* orthorhombic InLi₂ [No. 63]: PW91 bulk modulus K 29 GPa
* tetragonal HfO₄Zr [No. 115], -3% (001) biaxial strain: r2SCAN cell volume per atom 11 Å^3/atom
* Ba2SnTiO6 [Pmm2]: PBE cell volume per atom 14 Å^3/atom
* SnWTe8 [P422]: PBEsol (remark: without LO-TO splitting) highest phonon wavenumber at q = 0 (without LO–TO splitting) 172 cm-1
* trigonal AlAsGaN [No. 156]: PBEsol E_f -0.3 eV atom⁻¹
* monoclinic Na₂H₃CO₄F [No. 11], -1% (010) biaxial strain: vdW-DF-cx CBM effective mass 0.60 m_0
* ZrSiO4 [P-4m2]: r2SCAN calculated band-gap energy 2.9 eV; vs experiment: ZrSiO4 (body-centred tetragonal, I41/amd): band gap 6.5 eV (approximate experimental value)
* hexagonal PdS₂ [No. 194]: PBE (remark: doubtful: it includes the strain energy of another functional's geometry) ΔE (vs. Pbca phase) 335.2 meV/atom
* orthorhombic CrLiO₅V [No. 31]: PBE+U cell volume per atom 13 Å^3/atom
* Mg3ZnO4 [Cmmm]: HSE06+D3(BJ)-ATM calculated band-gap energy 5.3 eV
* GeO2 [P213]: CHGNet 0.3.0 (machine-learned potential) cell volume per atom 16 Å^3/atom; vs experiment: GeO2 (P42/mnm): volume 9.20 Å³/atom (diffraction)
* tetragonal Ge₃Si [No. 115]: PBE cell volume per atom 23 Å^3/atom
* triclinic CoFeLa₂O₆ [No. 2], +3% uniaxial deformation along [100]: PBEsol d_max from O to its first coordination shell 1.990 Å, mean transverse normal strain -0.837 %
* trigonal AlAsInSb [No. 156], fixed GaAlAsSb cell: PBEsol calculated band-gap energy 0.0 eV
* tetragonal CeFeIrP₂ [No. 119]: r2SCAN (remark: doubtful: it includes the strain energy of another functional's geometry) E_f -0.9 eV atom⁻¹
* trigonal CrN₂Ta [No. 156]: PET-OMat-S (machine-learned potential) E_f -0.7 eV atom⁻¹
* α-GeTe, -2.4% (101̄0) biaxial strain: PBEsol (remark: doubtful: the gap is so narrow that the bands may be crossed or inverted) calculated band-gap energy 0.1 eV; vs experiment: unstrained GeTe (R3m): optical gap 0.5 eV
* hexagonal WO3 [P6/mmm]: LDA directional harmonic mean hole mass ⟨1/m_h*⟩⁻¹ 1.855 m_0
* orthorhombic Hf₂KO₆Sc [No. 38]: MACE-MPA-0 (machine-learned potential) cell volume per atom 14 Å^3/atom
* cubic MnZn₃ [No. 221]: SevenNet-0 (machine-learned potential) (remark: not the ground state) G_VRH 18.81 GPa, VRH Young's modulus 51.94 GPa, elastic modulus C11 89.80 GPa, elastic modulus C12 63.53 GPa, elastic modulus C44 23.94 GPa, Hill-averaged Poisson ratio 0.380
* monoclinic Fe₂Li₃O₈Si₂ [No. 7]: PBE+U E_f -2.5 eV atom⁻¹
* TaNbC2 [P4/mmm]: PBE electronic density of states near the Fermi level (within about 0.2 eV) 0.338 states/eV per atom, average v_F 8.470 10⁵ m/s
* orthorhombic Ga₂O₅Si [No. 62]: GFN1-xTB (tight binding) cell volume per atom 12 Å^3/atom
* TiO2 [Pnma], +2% biaxial strain in the (010) plane: GFN1-xTB (tight binding) (remark: doubtful: it relaxed to a cell whose proportions differ from the given one's by over 8%) cell volume per atom 15 Å^3/atom; vs experiment: unstrained TiO2 (P42/mnm): volume 10.39 Å³/atom (diffraction)
* orthorhombic BiNbSe₄ [No. 65]: MACE-MPA-0 (machine-learned potential) (remark: without LO-TO splitting) highest phonon wavenumber at q = 0 (without LO–TO splitting) 205 cm-1
* wurtzite AlAs [No. 186], +1.5% uniaxial deformation along [11̄00]: r2SCAN+rVV10 lowest optical phonon frequency at Γ (imaginary shown as negative) 75.75 cm-1
* LaLu2TiO6 [P3m1]: PBE ρ_calc 8.087 g/cm³, average nearest-neighbor distance ⟨d_NN⟩ 2.206 Å, a-axis length 3.627 Å, lattice parameter c 11.40 Å, average of the 4 shortest interatomic distances from the Ti site 2.092 Å
* orthorhombic O₆Si₂Sn [No. 21]: PBE (remark: doubtful) directional harmonic mean hole mass ⟨1/m_h*⟩⁻¹ 1.946 m_0
* cubic MnZn₄ [No. 229], +2% uniaxial deformation along [001]: PW91 (remark: not the ground state) maximum spin magnetic moment on a single atom 2.677 μB
* rhombohedral AlGaO₃ [No. 161], -3% (0001) biaxial strain: PBE directional harmonic mean hole mass ⟨1/m_h*⟩⁻¹ 1.403 m_0, E_strained − E_unstrained 28.34 meV/atom
* wurtzite CdS [P63mc]: r2SCAN cell volume per atom 25 Å^3/atom; vs experiment: volume 25.12 Å³/atom (diffraction)
* monoclinic Fe₄LaO₁₂Sm₃ [No. 6]: PBE+U a-axis length 5.461 Å, length of lattice vector b 7.818 Å, lattice parameter c 5.667 Å, angle β between the conventional lattice vectors a and c 90.10 deg